First-principles data

Within GW (G0W0@r2SCAN), BaLi4Sb2 (R-3m) (+6.75% shear strain between [0001] and [11-20]) is found to have a theoretical band gap of 1.1 eV.

Sn2CdBi2 (I4/mmm) was studied in GGA-PBEsol, where its lowest optical phonon at the zone centre (negative if imaginary) equals -60.48 cm⁻¹.

La2CoAg (R-3m) was studied in PET-OMat-S (machine-learned potential), where its elastic Debye temperature equals 163.8 K.

BaSn2O3 (C2/c) (at 1 GPa) was studied in GGA-PBEsol, where its volume equals 20 Å³/atom.

When unstrained BaSiO3 (P212121) is measured, the refractive index is 1.67. BaSiO3 (P212121) (-1.2% biaxial strain in the (001) plane) was studied in GGA-PBEsol, where its onset of strong absorption (10 per μm) equals 6.048 eV, its reflectance at 589 nm equals 8.510 %, its refractive index at 589 nm equals 1.824, its extinction coefficient at 589 nm equals 0.000, its refractive index at 193 nm equals 2.377 and its extinction coefficient at 193 nm equals 0.317.

Pt4Cu3 (R3) (-0.5% uniaxial strain along [1-100]) was studied in PET-MAD-S 1.6 (machine-learned potential), where its energy relative to the unstrained cell equals 0.172 meV/atom and its uniaxial stress, positive in tension equals -0.795 GPa.

Experimentally, unstrained InGaS3 (P61) has a band gap of 2.73 eV (imaging spectroscopic ellipsometry). Within TASK, InGaS3 (Cmc21) (-0.5% uniaxial strain along [001]) is found to have a theoretical band gap of 3.1 eV.

Within HISS, Hf9Co11 (I4/m) (remark: doubtful: the run may have ended in a false, metastable or unconverged electronic or spin state) is found to have a theoretical band gap of 0.0 eV.